First-principles data

[vdW-DF] HfSi3O8 in C2: volume = 16.3 Å³ per atom
[PBE] inverse Heusler Mn2RuSi (110) in F-43m, slab thickness = 4.0 Å: density of states within about 0.2 eV of the Fermi level = 1.092 states/eV per atom, spin polarisation near the Fermi level = -30.44 %, largest spin moment on one atom = 3.500 μB
[LDA] V3Si4As2 in C222: density of states within about 0.2 eV of the Fermi level = 0.396 states/eV per atom
[LDA] ZrMoPt4Si6 in Pm, Pt_i^{×}, supercell size: 24 atoms, reference: pure elements (remark: doubtful: it includes the strain energy of another functional's geometry): formation energy = 1.29 eV
[MACE-MPA-0 (machine-learned potential)] rhombohedral LaGaO3 (11-20) in R-3c, slab thickness = 11.1 Å: surface energy = 0.96 J/m²
[PBEsol] Sc5AlN6 (10-10) in P31m, slab thickness = 5.4 Å: surface energy = 1.56 J/m²
[PET-OMat-S (machine-learned potential)] CoAl6 (110) in Immm, slab thickness = 11.3 Å: surface energy = 0.86 J/m²
[HSE06] ordered W0.5Mo0.5O3 in P4mm: theoretical widest gap near the Fermi level = 1.128 eV, theoretical gap between filled and empty levels = 1.128 eV
[r²SCAN+rVV10] MgCdPb2O4 in I4mm: formation energy = -1.42 eV per atom
[GLLB-SC] SrZn2As2 (11-20) in P-3m1, slab thickness = 4.3 Å: theoretical band gap = 2.75 eV
[MACE-MPA-0 (machine-learned potential)] CsLuS2 (11-20) in R-3m, slab thickness = 6.0 Å: surface energy = 0.59 J/m²
[PBEsol] TlSbPBr in R3m: density of states within about 0.2 eV of the Fermi level = 0.136 states/eV per atom
[r²SCAN] CoNi2Si6 (100) in Immm, slab thickness = 5.7 Å (remark: doubtful: it includes the strain energy of another functional's geometry): surface energy = 1.72 J/m²
[r²SCAN+SOC] TiTaAlC in P-3m1: density of states within about 0.2 eV of the Fermi level = 0.264 states/eV per atom
[PBE] ordered Hg0.2Zn0.8Te in R3m: formation energy = -0.39 eV per atom
[PBE] β-Sn3N4 in P63/m: volume = 17.2 Å³ per atom
[PBE] Li4PdCdIn2 in R3m, V_Cd^{×}, supercell size: 32 atoms, reference: pure elements: formation energy = 0.94 eV
[LDA] Mo3Ag2 (100) in C2/m, slab thickness = 13.6 Å (remark: doubtful: it includes the strain energy of another functional's geometry): surface energy = 2.70 J/m²
[PBEsol] TiNbAlC (11-20) in P-3m1, slab thickness = 4.6 Å: work function = 3.76 eV
[PBE] Ni2PdSb4 in C2/m (remark: doubtful: it includes the strain energy of another functional's geometry): energy of mixing from Ni3Sb4 and Pd3Sb4 in the C2/m structure = 4.184 meV/atom
[SevenNet-0 (machine-learned potential)] HfTiCSi in Pmn21 (remark: doubtful: it relaxed to a cell whose proportions differ from the given one's by over 8%): bulk modulus = 146 GPa
[PBEsol] LiBeIrCu (110) in F-43m, slab thickness = 3.9 Å: surface energy = 1.38 J/m²
[PBE] NbC in F-43m, neutral C vacancy, 32-atom cell, C-rich (remark: doubtful: it includes the strain energy of another functional's geometry): formation energy = 1.37 eV
[PBE] ordered Si0.5Ge0.5 in P3m1, Sb_Si (site 2 of 6), 1/18 substitution (remark: doubtful): net spin moment of the cell = 0.001 μB, largest spin moment on one atom = 0.000 μB
[LDA] B4N3P in Cm: theoretical smallest direct gap = 2.007 eV
[PBE] Fe6AsP2 in P-6: theoretical band gap = 0.00 eV
[PET-OMat-S (machine-learned potential)] orthorhombic MoGe2: volume = 16.1 Å³ per atom; vs expt.: volume = 15.65 Å³/atom (diffraction)
[PBEsol] cobalt blue (CoAl2O4), Mn_Co, 1/4 substitution: theoretical widest gap near the Fermi level = 0.821 eV, theoretical gap between filled and empty levels = 0.821 eV; vs expt.: CoAl2O4 (Fd-3m): band gap = 3.9 eV (powder, nanostructure, diffuse reflectance)
[PBE] Sc2InAl3N6 in Amm2, V_N^{×} (site 2 of 6), supercell size: 24 atoms, reference: pure elements: formation energy = 2.13 eV
[HSE06@PBE] AgInTe2 (110) in I-42d, slab thickness = 4.5 Å: theoretical smallest direct gap = 2.327 eV; vs expt.: bulk AgInTe2 (I-42d): smallest direct gap = 1.12 eV (300 K, absorption)
[PBE] Ga2S3 in R-3c, (11-20) surface, 9.3 Å film: mean distance to the nearest neighbour = 2.310 Å, distance between the film's outermost nuclei = 9.161 Å, shortest distance between two atoms = 2.247 Å
[PET-OMat-S (machine-learned potential)] Ta3Ge2Si4 in C222: volume = 15.3 Å³ per atom